Calculated properties

Task: estimate the r2SCAN meta-GGA result for Y15C19 (P4/mnc).
Answer: elastic shear modulus 75 GPa and Young's modulus 186 GPa

Task: estimate the r2SCAN+rVV10 result for Zr3GeTe3 (I4132).
Answer: mean atomic volume 26 Å^3/atom

Q: What does HSEsol give for La2Ta2(TeO4)(PO4)4(SO4) (P1)?
A: The E_form is -2.5 eV per atom.

Task: estimate the HSE06 hybrid DFT result for V2CuO6 (P-1).
Answer: calculated band-gap energy 3.5 eV

Task: estimate the r2SCAN meta-GGA result for interstitial B in Ta6V7 (R-3m).
Answer: single-atom boron binding energy in the host -0.03 eV, volume occupied by a single inserted B atom 8.8 Å^3 and ΔM_tot of the cell on adding one B atom 0.00 μ_B

Task: estimate the r2SCAN meta-GGA result for Zn3Co (I4/mmm).
Answer: elongation of the equilibrium crystal habit 1, flatness of the equilibrium crystal habit 1.01, largest {hkl} Wulff area fraction 41 %, Wulff-shape surface energy Σγ_hkl A_hkl/ΣA_hkl 1.42 J m-2, energy of formation of a 5 nm nanocrystal 0.110 eV per atom and sphericity Ψ of the equilibrium particle shape 0.95

Q: What does r2SCAN meta-GGA give for Ni2HTeO6 (P1)?
A: The bulk modulus B_0 is 64 GPa.

Task: estimate the the study of doping limits (r2SCAN, against HSE06's band edges) result for Be2Sn2AsP3 (C2).
Answer: n-type doping limit (E_CBM − E_F) 0.11 eV and E_F − E_V at the p-type doping limit -0.17 eV

Task: estimate the r2SCAN meta-GGA result for the (001) surface of AgAu5Si (P4/mmm).
Answer: E_ads of CO (r2SCAN) -0.45 eV

Task: estimate the r2SCAN meta-GGA result for a (1 3 0) slab of In3Pd2Y3 (Cmcm).
Answer: surface energy 1.1 J m-2

Q: What does DFT-LDA give for a (1 1 0) slab of L21 AlPd2Sc?
A: The surface energy is 1.5 J m-2.

Experiment gives Pd3P (Pnma) a density of 10.275 g/cm³ (x-ray).
Q: What does r2SCAN meta-GGA give for cementite-type Pd3P (spin-unpolarized)?
A: The density is 9.92 g cm⁻³, the atomisation energy per atom is 4.43 eV per atom and the DOS at the Fermi level is 0.323 per eV per atom.

Q: What does the study of doping limits (r2SCAN, against HSE06's band edges) give for ordered Mg0.5Cd0.5SiP2 (I-4)?
A: The n-type doping limit (E_CBM − E_F) is -0.21 eV, the E_F − E_V at the p-type doping limit is 0.25 eV and the minimum of the electron and hole doping limits is -0.21 eV.

In the lab, CaF2 (Fm-3m) shows a band gap of 12.0 eV.
Q: What does GW (G₀W₀@r2SCAN) give for CaF2 (Pnma) (start: r²SCAN)?
A: The calculated band-gap energy is 12.2 eV.

Q: What does r2SCAN meta-GGA give for a (1 1 0) slab of ReTaSi (Ima2)?
A: The surface energy is 2.6 J m-2.

Q: What does r2SCAN+rVV10 give for ordered GeSe0.5S0.5 (P21/m)?
A: The elastic shear modulus is 22 GPa and the Young's modulus is 52 GPa.

Q: What does the study of a defect (r2SCAN+rVV10, against HSE06's band edges) give for zinc in an interstitial position in PbS3 (P21/m)?
A: The formation energy of the defect with the Fermi level at mid-gap, under growth conditions that favour it is 1.32 eV and the interstitial formation energy at mid-gap (elemental reference) is -0.63 eV.

Task: estimate the DD-r2SCANH with spin-orbit coupling result for Cd2OS (I-42d).
Answer: calculated band-gap energy 1.7 eV

Task: estimate the r2SCAN meta-GGA result for InAg3Ba4 (Pmm2).
Answer: E_form -0.3 eV per atom

Q: What does r2SCAN+rVV10 give for Ca3SbBr3 (Pm-3m)?
A: The mean atomic volume is 32 Å^3/atom.

Task: estimate the HSE06 hybrid DFT result for LiAlTe2 (I-42d).
Answer: E_form -0.9 eV per atom

Q: What does r2SCAN+U give for ZnNiSi2O6 (Pbca)?
A: The largest site-resolved magnetic moment is 1.72 μ_B, the volume magnetization μ_0M is 0.00 T and the energy of the lowest non-ferromagnetic order relative to the ferromagnetic state is -1 meV per magnetic atom.

Task: estimate the r2SCAN meta-GGA result for the (211) surface of Zn2SiO5 (Imm2) (remark: may be polar).
Answer: surface energy 1.1 J m-2

Task: estimate the r2SCAN meta-GGA result for BaMg8Al4 (I4/mmm).
Answer: density 2.51 g cm⁻³, energy above the convex hull of competing phases 15 meV/atom, atomisation energy per atom 2.41 eV per atom and DOS at the Fermi level 0.37 per eV per atom

In the lab, Mg3(PO4)2 (P21/c) shows a volume of 12.18 Å³/atom (diffraction).
Task: estimate the r2SCAN meta-GGA result for Mg3(PO4)2 (R-3m).
Answer: mean atomic volume 10 Å^3/atom

Q: What does r2SCAN+rVV10 give for the (100) surface of Zn2SeS (P-4m2)?
A: The χ (semilocal DFT) is 3.90 eV and the E_vac − E_VBM (semilocal DFT) is 6.06 eV.

Q: What does r2SCAN meta-GGA give for ScGa2 (Imma)?
A: The bulk modulus B_0 is 90 GPa.

Q: What does r2SCAN meta-GGA give for a (01-15) slab of Ni8Zr3Mg (R3m) (spin-unpolarized)?
A: The surface energy is 2.2 J m-2.

Task: estimate the r2SCAN meta-GGA result for Ru2TiGe (Fm-3m).
Answer: net magnetization 0.0 μB per atom

Experiment gives Sb2Se2S (alloy, Pnma) a band gap of 1.25 eV (nanostructure, optical absorption).
Task: estimate the HSE06 hybrid DFT result for Sb2Se2S (R-3m).
Answer: calculated E_g (direct) 0.31 eV and calculated SOC-corrected band gap 0.18 eV

Task: estimate the DFT (PBEsol) result for ScZr5N6 (C2/m).
Answer: elastic shear modulus 165 GPa and Young's modulus 408 GPa

Task: estimate the r2SCAN meta-GGA result for a neutral O vacancy in Sr10MnRu4O20 (I4/m).
Answer: change in net magnetic moment per vacancy 0.02 μ_B